{"formula": "platinum", "sg": "Fm-3m", "xc": "SevenNet-0 (machine-learned potential)", "VRH shear modulus G [GPa]": 47.03, "VRH Young's modulus [GPa]": 132.8, "second-order elastic constant C11 [GPa]": 279.9, "second-order elastic constant C12 [GPa]": 236.8, "second-order elastic constant C44 [GPa]": 78.77, "Hill-averaged Poisson ratio": 0.412, "experimental value": "shear modulus = 61 GPa (fcc), Young's modulus = 172 GPa (in tension), C11 = 347 GPa (fcc), C12 = 251 GPa (cubic, single crystal, 298 K), C44 = 76.5 GPa (fcc), Poisson's ratio = 0.39 (298 K)"}
{"formula": "InGa3Te4", "sg": "P3m1", "case": "neutral Te vacancy (site 1 of 4), 32-atom cell, from the pure elements", "xc": "PBE+D3", "remark": "doubtful: it includes the strain energy of another functional's geometry", "E_form [eV]": 1.61}
{"formula": "auricupride (AuCu3)", "xc": "LDA", "electronic density of states near the Fermi level (within about 0.2 eV) [states/eV per atom]": 0.279}
{"formula": "CdZnTe2", "sg": "P3m1", "case": "B substitutional on Zn, 1-in-9 doping, with +1.5% equibiaxial strain parallel to (0001)", "xc": "PBEsol", "remark": "doubtful", "substitution energy E_sub [eV]": 3.43}
{"formula": "Hf2Ti4C3N3", "sg": "Cm", "xc": "r2SCAN", "electronic density of states near the Fermi level (within about 0.4 eV) [states/eV per atom]": 0.296}
{"formula": "SnSeS", "sg": "Imma", "case": "(110) surface, 8.0 Å film", "xc": "PBE", "electron affinity χ [eV]": 5.05}
{"formula": "Hf3ZrSeS3Te4", "sg": "Cm", "xc": "PBE+D3(BJ)", "volume per atom [Å³/atom]": 25.8}
{"formula": "hafnium titanate", "sg": "P21/m", "case": "neutral vacancy on the O sublattice (next to 2 Hf and 1 Ti), cell size N_atoms = 24", "xc": "r2SCAN", "mean outward relaxation of the nearest neighbours around the defect [Å]": -0.045, "maximum host-atom displacement [Å]": 0.110}
{"formula": "CrFeBr6", "sg": "R3", "case": "free-standing 2D crystal, 1-layer", "xc": "rev-vdW-DF2", "remark": "not the ground state", "electron affinity χ [eV]": 6.37}
{"formula": "NbMo3N4", "sg": "P-6m2", "xc": "PBEsol", "lattice constant a [Å]": 2.857, "c-axis lattice parameter [Å]": 11.34}
{"formula": "(11-20)-oriented hexagonal yttrium oxysulfide surface", "case": "7.6-Å-thick slab", "xc": "PBE", "ionisation energy [eV]": 4.57}
{"formula": "BiSbSe3", "case": "free-standing 2D crystal", "xc": "PET-OMAD-S (machine-learned potential)", "formation enthalpy [eV per atom]": -0.31}
{"formula": "(100)-oriented chromium tantalate surface", "sg": "Cmmm", "case": "6.5-Å-thick slab", "xc": "PET-OMat-S (machine-learned potential)", "surface formation energy [J/m²]": 1.58}
{"formula": "(11-20)-oriented CoNiCu surface", "sg": "P3m1", "case": "3.7-Å-thick slab", "xc": "PBEsol", "mean nearest-neighbour (NN) spacing [Å]": 2.332, "film thickness t from the outermost nuclear positions [Å]": 2.438, "closest atom–atom distance [Å]": 2.169}
{"formula": "TiIrO4", "sg": "Cmmm", "xc": "PBE", "lattice constant a [Å]": 6.484, "lattice parameter b [Å]": 6.532, "c-axis lattice parameter [Å]": 3.091, "density ρ [g/cm^3]": 7.713, "mean nearest-neighbour (NN) spacing [Å]": 1.991, "closest atom–atom distance [Å]": 1.986}
{"formula": "(100)-oriented Ti2CSi surface", "sg": "P21/m", "case": "14.0-Å-thick slab", "xc": "AM05", "remark": "doubtful: it includes the strain energy of another functional's geometry", "surface formation energy [J/m²]": 1.62}